With PBE0, we obtain for α-cristobalite-like carbon dioxide a calculated band gap E_g of 9.8 eV.

With HSE06@PBE, we obtain for K2TaSbO6 (space group P4/mmm) (at 4 GPa) a calculated band gap E_g of 2.6 eV.

Calculations on NaLaZrTiO6 (space group P2/m) with DFT (PBE) yield a calculated band gap E_g of 2.0 eV.

Calculations on AuIn (space group R-3m) with DFT (PBEsol) yield a calculated band gap E_g of 0.0 eV. As measured, AuIn (phase not stated) has a band gap of 0 eV (a metal, no gap).

With HSE06@PBE, we obtain for SnSiGeO6 (space group P1) a calculated band gap E_g of 4.9 eV.

Calculations on Pb2HfSnO6 (space group I4mm) (under an applied pressure of 6 GPa) with HSE06@PBE yield a calculated band gap E_g of 3.5 eV.

Calculations on Ga5AlN6 (space group P31m) with DFT (PBE) yield a calculated band gap E_g of 2.3 eV.

Calculations on CsPbI3 (cesium lead iodide) (space group I4/mcm) (ε = +3.6% along [100], all other strain components zero) with DFT (PBEsol) yield a calculated band gap E_g of 1.4 eV.

With B3LYP, we obtain for Sc2InAl3Mg3O12 (space group Cm) (+1.5% equibiaxial strain in (001)) a calculated band gap E_g of 5.7 eV.

With DFT (LDA), we obtain for H (hydrogen) (space group Cmce) a calculated band gap E_g of 7.2 eV. Experimentally, H2 (solid, P63/mmc) has an optical gap of 10.9 eV (electronic excitation threshold at zero pressure).

With PBE0@PBE, we obtain for a 2D sheet of BiSbSe2Te (ε_biax = +2% in plane) a calculated band gap E_g of 1.8 eV.

With GW (G0W0 from LDA), we obtain for cuprite-type Ag2O (space group Pn-3m) a calculated band gap E_g of 1.1 eV. Measurements on it find a band gap of 1.2 eV (approximate value).

With GW (G0W0 from PBE), we obtain for Sn2GeSiO8 (space group Pm) (+1% equibiaxial strain in (001)) a calculated band gap E_g of 2.6 eV.

Calculations on Na2TaNbO6 (space group R3) (+2% (0001) biaxial strain, out-of-plane dimension fixed) with DFT (r2SCAN) yield a calculated band gap E_g of 3.2 eV.

With DFT (PBE), we obtain for Zn4S2SeTe (space group P1) (P1 order with 58% unlike pairs) a calculated band gap E_g of 0.8 eV.

Calculations on SrNi2As2 (space group I4/mmm) (+2% equibiaxial strain in (001)) with DFT (PBE) yield a calculated band gap E_g of 0.0 eV. Experiment gives unstrained SrNi2As2 (I4/mmm) a band gap of 0 eV (a metal, no gap).

With hybrid DFT (HSE06), we obtain for cubic strontium chloride a calculated band gap E_g of 6.6 eV. In experiments on it, the band gap is 7.5 eV.

Calculations on hexagonal lithium iodide (-2.25% (0001) biaxial strain, out-of-plane dimension fixed) with HSE03 yield a calculated band gap E_g of 5.4 eV. Experiment gives LiI (P63mc) an optical gap of 6.12 eV (film, exciton spectrum).

With HSEsol, we obtain for WMoO6 (space group P4mm) (uniaxial strain ε = +1.6% along [100]) a calculated band gap E_g of 1.1 eV.

Calculations on W2Mo2Se3Te5 (space group P3m1) (uniaxial strain ε = +2% along [0001]) with HSE06@PBE yield a calculated band gap E_g of 0.9 eV.

Calculations on Ge5Se4Te (space group C2/m) (at 1.5 GPa) with DFT (LDA) yield a calculated band gap E_g of 0.0 eV.

Calculations on Li4Sr (space group P6_3/mmc) with WC yield a calculated band gap E_g of 0.0 eV.

Calculations on a sheet of MoSe2 (on the lattice of MoS2) with HSE06@PBE yield a calculated band gap E_g of 1.8 eV.

Calculations on Ge4SSe2Te (space group Pm) (Pm order with 67% unlike pairs) with PBE0@PBE yield a calculated band gap E_g of 1.7 eV.

With GLLB-SC, we obtain for Ba2ZrTiO6 (space group Fm-3m) a calculated band gap E_g of 4.7 eV. Experiment gives Ba2ZrTiO6 (alloy, Pm-3m) a band gap of 3.3 eV (diffuse reflectance).

With PBE+D3(BJ), we obtain for Sb2PAsS6 (space group Cm) a calculated band gap E_g of 1.2 eV.

With DFT (PBEsol), we obtain for cubic perovskite KSnI3 (space group Pm-3m) (at 2 GPa) a calculated band gap E_g of 0.0 eV.

Calculations on MoWTe4 (space group P-6m2) with GW (G0W0 from PBE) yield a calculated band gap E_g of 1.0 eV.

Calculations on WS3 (tungsten trisulfide) (space group Cmce) with hybrid DFT (HSE06) yield a calculated band gap E_g of 1.5 eV.

Calculations on Lu4Ti3O12 (space group R-3) (under an applied pressure of 8 GPa) with rev-vdW-DF2 yield a calculated band gap E_g of 2.7 eV.

Calculations on Ni4SiGe3 (space group Pm) (ε = +1.5% along [100], all other strain components zero) with DFT (LDA) yield a calculated band gap E_g of 0.0 eV.

Calculations on SrRu2GeO6 (space group P4/mmm) (at 2 GPa) with HSEsol yield a calculated band gap E_g of 0.0 eV.